Simulation summary

ordered Al0.5Ga0.5CuO2 in P-3m1, No. 164
functional: r2SCAN
calculated width of the largest electronic gap close to E_F: 1.711 eV
calculated E_LUMO − E_HOMO: 1.711 eV
expt.: Al0.5Ga0.5CuO2 (alloy, R-3m): band gap = 2.84 eV (optical absorption)

Nb1 S2 Se1 Te1 W1, 2D slab
functional: PBEsol
average nearest-neighbor distance: 2.483 Å
thickness d from the bottommost to the topmost atom: 3.484 Å
a: 6.681 Å
lattice constant b: 6.695 Å
Se–neighbour distance averaged over the 3 closest atoms: 2.563 Å
Te–neighbour distance averaged over the 3 closest atoms: 2.750 Å

ordered Sn1.5Si0.5GeC in Cmm2, No. 35
functional: optB88-vdW
N(E) within ~0.4 eV of E_F: 0.292 states/eV per atom
highest Γ-point phonon frequency of the simulation cell: 653.6 cm⁻¹

Co1 Mo2 S4 (001) surface in C2/m, No. 12, film 10.8 angstroms in thickness
functional: r2SCAN
remark: doubtful: it includes the strain energy of another functional's geometry
E_surf: 2.09 J m-2

In1 O7 Sc1 Si2 in C2, No. 5
functional: LDA
ΔH_f: -3.06 eV/atom

ordered Ge0.875Si0.125 (001) surface in C2/m, No. 12, H-terminated 8.0 Å slab
functional: PBE+D3
CBM depth below vacuum: 3.36 eV

Hf4 Pt1 S8 Se2 in Cm, No. 8, 2D slab, 2 monolayers
functional: PBE
remark: doubtful
IP: 5.95 eV

galena (PbS) in Fm-3m, No. 225, neutral Li interstitial (Li_i), 32-atom host supercell, Pb-rich regime
functional: PBE
remark: doubtful
E_form: -0.36 eV

N6 Sc5 Y1 in P-3m1, No. 164, neutral missing Sc atom (VSc) (site 2 of 3), supercell of 36 atoms
functional: LDA
remark: doubtful
N(E) within ~0.4 eV of E_F: 0.281 states/eV per atom

In1 Sb1 Se1 Te2, 2D slab
functional: HSE06
calculated width of the largest electronic gap close to E_F: 1.092 eV
calculated E_LUMO − E_HOMO: 1.092 eV

Al2 Ru1 (100) surface in I4/mmm, No. 139, film 6.2 angstroms in thickness
functional: HSE06
calculated band gap E_g: 0.00 eV
expt.: bulk Al2 Ru1 (Fddd): band gap = 0.3 eV (polycrystal, 95% dense, Arrhenius fit of resistivity above 500 K)

ordered W0.5Mo0.5Se2 in C2/m, No. 12
functional: MACE-MPA-0+D3(BJ) (machine-learned potential)
ΔH_f: -0.65 eV/atom